{"compound": "Na2ZnGe2S6", "space_group": "Cc", "method": "PBE0", "V/N [Å³ per atom]": 24, "experimental value": "volume 22.68 Å³/atom (293 K, diffraction)"}
{"compound": "Heusler Ni2VSn", "space_group": "Fm-3m", "method": "revPBE+D3", "lattice parameter along the a axis [Å]": 5.947, "experimental value": "a = 6.04 Å (L2_1)"}
{"compound": "orthorhombic perovskite NaOsO₃", "method": "optB86b-vdW", "single-crystal elastic constant C33 [GPa]": 255, "single-crystal elastic constant C44 [GPa]": 66.3, "single-crystal elastic constant C66 [GPa]": 73.1}
{"compound": "zinc dibromide", "space_group": "I4₁/acd", "method": "BEEF-vdW", "lattice parameter along the a axis [Å]": 12.159, "c [Å]": 21.948, "experimental value": "a = 11.389, c = 21.773 Å (diffraction)"}
{"compound": "gallium antimonide", "method": "DFT (LDA)", "shear modulus of a randomly oriented polycrystal [GPa]": 33.4, "E_iso [GPa]": 83.4, "Poisson's ratio (polycrystalline average)": 0.250, "single-crystal elastic constant C11 [GPa]": 86.6, "single-crystal elastic constant C12 [GPa]": 40.1, "single-crystal elastic constant C13 [GPa]": 40.1, "experimental value": "shear modulus 34.2 GPa (isotropic average of measured elastic constants), Young's modulus 85 GPa (polycrystal, 298 K), Poisson's ratio 0.3 (sphalerite), C11 88.34 GPa (single crystal, 300 K), C12 40.23 GPa (single crystal, 300 K)"}
{"compound": "LuAg₂", "space_group": "I4/mmm", "method": "DFT (PBE)", "c [Å]": 9.183, "experimental value": "a = 3.628, c = 9.113 Å (MoSi2 type)"}
{"compound": "B1 potassium iodide", "method": "BLYP", "V/N [Å³ per atom]": 49, "experimental value": "volume 43.78 Å³/atom (diffraction)"}
{"compound": "NaSmP₂S₆", "space_group": "P2₁/c", "method": "AM05", "V/N [Å³ per atom]": 22, "experimental value": "volume 21.80 Å³/atom (diffraction)"}
{"compound": "CaZn2N2", "space_group": "P-3m1", "system": "on the r2SCAN structure", "method": "DD-RSH-CAM with spin-orbit coupling", "computed direct gap Eg^dir [eV]": 2.10, "experimental value": "band gap 1.98 eV (trigonal, isostructural to CaMg2N2, ceramic, 10 K, photoluminescence)"}
{"compound": "ferric selenite", "space_group": "P6₃/m", "method": "r²SCAN+U", "V/N [Å³ per atom]": 14, "experimental value": "volume 14.04 Å³/atom (293 K, diffraction)"}
{"compound": "BaAg2SnS4", "space_group": "I222", "method": "r²SCAN+rVV10", "V/N [Å³ per atom]": 25, "experimental value": "volume 24.78 Å³/atom (diffraction)"}
{"compound": "orthorhombic rhodium germanide", "method": "DFT (r2SCAN)", "lattice parameter along the a axis [Å]": 5.665, "lattice constant b [Å]": 3.314, "c [Å]": 6.435, "experimental value": "a = 5.704, b = 3.215, c = 6.504 Å (orthorhombic MnP-type, Pnma setting, single crystal X-ray diffraction, on the paper's own axes)"}
{"compound": "K2Mo3O10", "space_group": "C2/c", "method": "DFT (LDA)", "lattice parameter along the a axis [Å]": 13.765, "lattice constant b [Å]": 7.613, "c [Å]": 8.671, "lattice angle β [degrees]": 99.52}
{"compound": "eulytite (bismuth orthosilicate)", "method": "LAK", "bulk modulus K [GPa]": 63}
{"compound": "Na2CdGe2S6", "space_group": "Cc", "method": "DFT (PBE)", "lattice parameter along the a axis [Å]": 7.473, "lattice constant b [Å]": 12.821, "c [Å]": 11.798, "lattice angle β [degrees]": 99.11}
{"compound": "chalcopyrite-type zinc silicon phosphide", "method": "DFT (r2SCAN)", "remark": "of the electrons alone, at long wavelengths", "index of refraction": 3.08, "refractive index anisotropy (Δn)": 0.0148, "experimental value": "refractive index 3.06 (at 900 nm, in the basal plane, 300 K), size of the birefringence 0.0065 (at 2066 nm, 77 K)"}
{"compound": "LaRu₄P₁₂", "space_group": "Im-3", "method": "PBE0", "single-crystal elastic constant C33 [GPa]": 327, "single-crystal elastic constant C44 [GPa]": 119, "single-crystal elastic constant C66 [GPa]": 119}
{"compound": "LaIn₃", "space_group": "Pm-3m", "method": "r²SCAN+D4", "longitudinal sound velocity [km s⁻¹]": 3.61, "shear sound velocity [km s⁻¹]": 2.02, "Debye temp. [K]": 224, "experimental value": "Debye temperature 168.5 K (calorimetric, from lattice specific heat above 20 K)"}
{"compound": "L21 Ru₂TiGe", "method": "hybrid DFT (HSE06)", "formation energy [eV per atom]": -1.0}
{"compound": "potassium ferrite", "space_group": "Pbca", "method": "LAK", "site-resolved spin magnetic moment of Fe [Bohr magnetons]": 3.63, "experimental value": "ordered moment 3.91 μB (for Fe, neutron powder diffraction)"}
{"compound": "orthorhombic praseodymium scandate", "method": "BLYP", "V/N [Å³ per atom]": 14, "experimental value": "volume 13.01 Å³/atom (298 K, diffraction)"}
{"compound": "strontium chromate", "space_group": "P2₁/c", "method": "DFT (LDA)", "lattice parameter along the a axis [Å]": 6.572, "lattice constant b [Å]": 7.244, "c [Å]": 8.404, "lattice angle β [degrees]": 126.60, "experimental value": "a = 7.065, b = 7.376, c = 6.741 Å (monazite-type, P21/n setting, powder XRD, on the paper's own axes)"}
{"compound": "palladium thiophosphate", "space_group": "P-3m1", "method": "BEEF-vdW", "lattice parameter along the a axis [Å]": 7.198, "c [Å]": 7.586, "experimental value": "a = 6.836, c = 7.239 Å (trigonal, single crystal)"}
{"compound": "NiAs-type PtSn", "method": "SCAN", "formation energy [eV per atom]": -0.7, "experimental value": "formation enthalpy -117 kJ/mol (NiAs type, 298 K)"}
{"compound": "diaspore (AlO(OH))", "space_group": "Pnma", "method": "PET-MAD, Reuss's bound at 300 K, on a structure that the potential relaxed and DFT didn't", "bulk modulus K [GPa]": 141, "experimental value": "bulk modulus 145.3 GPa (ultrasonics by Haussühl)"}
{"compound": "V₅Ge₃", "space_group": "I4/mcm", "method": "DFT (r2SCAN)", "formation energy [eV per atom]": -0.4, "experimental value": "formation enthalpy -331.8 kJ/mol (tetragonal, 298 K)"}
{"compound": "Cs2ZnSn3Se8", "space_group": "P212121", "method": "BLYP", "remark": "it relaxed far from the starting structure", "formation energy [eV per atom]": -0.7}
{"compound": "PbAlO(BO3)", "space_group": "Pnma", "method": "vdW-DF3-opt2", "shear modulus of a randomly oriented polycrystal [GPa]": 50.6, "E_iso [GPa]": 127, "Poisson's ratio (polycrystalline average)": 0.253, "single-crystal elastic constant C11 [GPa]": 87.4, "single-crystal elastic constant C12 [GPa]": 35.7, "single-crystal elastic constant C13 [GPa]": 88.4}
{"compound": "Li₃NiCoMnO₆", "space_group": "C2", "method": "r²SCAN+D4", "remark": "without LO-TO splitting", "ω_max(Γ) [cm^-1]": 614}
{"compound": "pyrite-type rhodium diselenide", "space_group": "Pa-3", "method": "LAK", "formation energy [eV per atom]": -0.4}
{"compound": "diarsenic pentoxide", "space_group": "P2₁2₁2₁", "method": "HSEsol", "lattice parameter along the a axis [Å]": 4.605, "lattice constant b [Å]": 8.434, "c [Å]": 8.627, "experimental value": "a = 4.626, b = 8.449, c = 8.646 Å (diffraction, on the paper's own axes)"}
{"compound": "thallium tetrathiophosphate", "space_group": "Pnma", "method": "r²SCAN+D3", "V/N [Å³ per atom]": 27, "experimental value": "volume 26.53 Å³/atom (diffraction)"}